With GGA-PBEsol, we obtain for rock-salt ScAs [Fm-3m] (-2% biaxial strain in the (001) plane) a density of states within about 0.2 eV of the Fermi level of 0.137 states/eV per atom, a Drude plasma energy (mean over directions) of 3.289 eV, a Drude plasma energy (in the basal plane) of 3.331 eV, a Drude plasma energy (along c) of 3.202 eV, a resistivity times mean free path, ρλ (mean over directions) of 34.79 10⁻¹⁶ Ω m² and a resistivity times mean free path, ρλ (in the basal plane) of 33.93 10⁻¹⁶ Ω m².

With r²SCAN, we obtain for soda niter (NaNO₃) (remark: doubtful) a lattice constant c of 16.25 Å. Measurements on NaNO3 (R-3c) find a = 5.07, c = 16.822 Å.

Calculations on α-Zr [P6₃/mmc] (+2.4% uniaxial strain parallel to [112̄0]) with PW91 yield a density of states within about 0.2 eV of the Fermi level of 1.056 states/eV per atom, an energy relative to the unstrained cell of 3.473 meV/atom and a uniaxial stress, positive in tension of 1.799 GPa.

With BLYP, we obtain for Ti₂AlN MAX phase (biaxial ε∥ = -2%, (0001) plane) a density of states within about 0.2 eV of the Fermi level of 0.482 states/eV per atom, an energy relative to the unstrained cell of 10.59 meV/atom and a mean in-plane stress, positive in tension of -6.492 GPa.

Calculations on MoAl₂ [P6/mmm] with GGA-PBEsol yield an elastic Debye temperature of 489.2 K.

Calculations on RbBiS₂ [R3̄m] with GGA-PBEsol (remark: doubtful) yield a lattice thermal conductivity along the c axis at 300 K of 1.491 W/(m K).

Calculations on C₃Si₅ [P4̄m2] with GFN1-xTB (tight binding) yield a volume of 13.5 Å³ per atom.

With r²SCAN, we obtain for cubic HgF₂ a volume of 14.3 Å³ per atom. Measurements on HgF2 (Fm-3m) find a volume of 14.17 Å³/atom (diffraction).